formula & space group & case & method & remark & result & experiment \\
\hline
Sn$_{2}$STe & Pm, no. 6 & - & MACE-MPA-0 (machine-learned potential) & - & volume 31.0 Å³/atom & - \\
Y2InN3 & P-3m1 & - & LDA & - & calculated smallest direct gap 1.893 eV & - \\
BaSrFe4Se6 & Amm2 & no spin & r2SCAN & - & density of states within about 0.4 eV of the Fermi level 0.633 states/eV per atom & - \\
Ba$_{2}$TiSnO$_{6}$ & P4/mmm, no. 123 & (001) in-plane biaxial strain of +3% & PBE & - & mean in-plane stress, positive in tension 7.383 GPa & - \\
Co$_{3}$Ni$_{3}$Cd$_{2}$C$_{2}$ & P4mm, no. 99 & (110) in-plane biaxial strain of +0.5% & LDA & - & magnetic moment 0.00 μB/atom & - \\
NbW$_{2}$Mo$_{3}$ & C2/m, no. 12 & - & LDA & - & density of states within about 0.2 eV of the Fermi level 0.482 states/eV per atom & - \\
DyLaNi$_{2}$C$_{4}$ & Amm2, no. 38 & (001) in-plane biaxial strain of +2.4% & PBEsol & - & lattice constant a 7.671 Å; lattice constant b 4.617 Å; lattice constant c 5.865 Å; density 7.464 g/cm³; mean distance to the nearest neighbour 1.843 Å; shortest distance from Ni to its first shell of neighbours 1.947 Å & - \\
Cu$_{2}$NiSn & Pm, no. 6 & - & PBE & - & density of states within about 0.2 eV of the Fermi level 0.444 states/eV per atom & - \\
Ba2ZrTiO6 & Pmm2 & - & PBEsol & doubtful: the result may have an error that comes from the set-up or the analysis & electron effective mass 0.93 m_e & - \\
TaNbCN & Pmm2, no. 25 & (010) in-plane biaxial strain of +2.4% & PBEsol & - & lattice constant a 2.920 Å; lattice constant b 2.937 Å; lattice constant c 5.284 Å; density 10.99 g/cm³; mean distance to the nearest neighbour 2.248 Å; shortest distance from N to its first shell of neighbours 2.247 Å & - \\
YGa$_{3}$InN$_{5}$ & Imm2, no. 44 & - & PBEsol & - & volume 11.1 Å³/atom & - \\
stannite copper cadmium tin selenide & I$\bar{4}$2m, no. 121 & - & r2SCAN & - & volume 24.5 Å³/atom & volume = 24.26 Å³/atom (diffraction) \\
W2NbCN2 & P3m1 & - & PBE & - & density 13.00 g/cm³; mean distance to the nearest neighbour 2.189 Å; lattice constant a 2.926 Å; lattice constant c 8.621 Å; mean distance from the W site to its 6 nearest neighbours 2.191 Å & - \\
LiScTe$_{2}$ & R$\bar{3}$m, no. 166 & - & PW91 & doubtful: it includes the strain energy of another functional's geometry & formation energy -1.20 eV/atom & - \\
Pb2Zr2N3Br3 & Pmm2 & - & r2SCAN & doubtful: it includes the strain energy of another functional's geometry & formation energy -0.65 eV/atom & - \\
Al$_{2}$PSb & P$\bar{4}$m2, no. 115 & - & PBEsol & - & shear modulus (Hill average) 35.61 GPa; Young's modulus (Hill average) 90.82 GPa; elastic constant C11 122.8 GPa; elastic constant C12 28.94 GPa; elastic constant C13 50.64 GPa & - \\